Simulation summary

1. LaGe (Cmcm): r2SCAN net magnetic moment μ 0.00 Bohr magnetons per atom
2. CrThTe3 (Pnma): r²SCAN fit to orders, mean field TC^MFA (total-energy mapping) 214 K
3. Li₅Pt₂H₁₂ (R-3m, rhombohedral): r2SCAN volume per atom 9.2 A^3/atom
4. Ho(OH)₂Cl (P2₁/m, monoclinic): HSE06 (remark: 4f levels left out) computed smallest valence-to-conduction band separation at the same k-point 6.21 eV
5. SrNd₂Se₄ (I-42d, tetragonal): r²SCAN+rVV10 bulk modulus K 64 GPa
6. TbCo₂B₂ (I4/mmm, tetragonal): PBE E_f -0.57 eV per atom
7. CsTaTe₃ (P6₃/mmc, hexagonal): PBE theoretical density 6.07 g/cm³, energy relative to competing phases -34 meV/atom, E_coh 3.83 eV per atom, D(EF) 0.39 per eV per atom
8. FeB₂O₄ (Pc, monoclinic): r²SCAN+U E_f -2.31 eV per atom
9. ScBr3 (R-3c): r²SCAN+rVV10 theoretical density 4.19 g/cm³, energy relative to competing phases 72 meV/atom, E_coh 4.05 eV per atom [measured: ScBr3 (R-3): density 3.914 g/cm³, cohesive energy 3.68 eV per atom (heats of formation)]
10. ordered Zr₀.₇₅Ti₀.₂₅Co (Im-3m, cubic): r2SCAN theoretical density 7.34 g/cm³, E_coh 5.39 eV per atom, D(EF) 0.536 per eV per atom
11. ScOs(111) (Pm-3m, cubic): r2SCAN surface energy γ 2.06 J/m2
12. Mo₃Be₈Al (R3m, rhombohedral): r2SCAN bulk modulus K 178 GPa
13. Al₂Si₂O₇ (P-31m, trigonal): r2SCAN E_f -3.13 eV per atom [measured: Al2Si2O7 (phase not stated): formation enthalpy -767.5 kcal/mol, or -3.026 eV/atom (298 K)]
14. Ra3SrTe4 (Pm-3m): r²SCAN+rVV10 net magnetic moment μ 0.00 Bohr magnetons per atom
15. Si3O4BrCl3 (C2): r2SCAN E_f -2.23 eV per atom
16. Ho5In3 (P63/mcm): r2SCAN (remark: 4f moments left out) net magnetic moment μ 0.00 Bohr magnetons per atom
17. CoF4 (P21/c): r2SCAN volume per atom 12.2 A^3/atom
18. Cs2TaCl6 (Fm-3m): rev-vdW-DF2 volume per atom 29.6 A^3/atom [measured: volume 30.10 Å³/atom (200 K, diffraction)]
19. ordered Mg₀.₅Zn₀.₅F₂ (I-4m2, tetragonal): PBE volume per atom 13.1 A^3/atom
20. Na2Mn2CuP2Cl (P4/nmm): r²SCAN+rVV10 theoretical density 3.67 g/cm³, energy relative to competing phases 34 meV/atom, E_coh 3.63 eV per atom, D(EF) 0.04 per eV per atom
21. FeCoAl (Cmmm, orthorhombic): r2SCAN theoretical density 6.66 g/cm³, energy relative to competing phases 74 meV/atom, E_coh 4.63 eV per atom, D(EF) 0.47 per eV per atom
22. PtICl (Pc, monoclinic): r²SCAN+rVV10 E_f -0.33 eV per atom
23. elpasolite Cs₂NaYBr₆: r²SCAN+rVV10, harmonic min ω_opt(Γ) (r2SCAN, < 0 if imaginary) -13 cm⁻¹, r2SCAN maximum zone-center phonon frequency without the nonanalytic correction 207 cm⁻¹, lowest r2SCAN phonon frequency at zone-boundary points q = G/2 (negative if imaginary) -10 cm⁻¹, largest imaginary phonon frequency (r2SCAN, given as negative, 0 if none) -13 cm⁻¹, highest phonon frequency calculated with r2SCAN 237 cm⁻¹
24. Li₂MgSiSe₄ (Pc, monoclinic): r²SCAN+rVV10 theoretical density 3.38 g/cm³, energy relative to competing phases -15 meV/atom, E_coh 3.71 eV per atom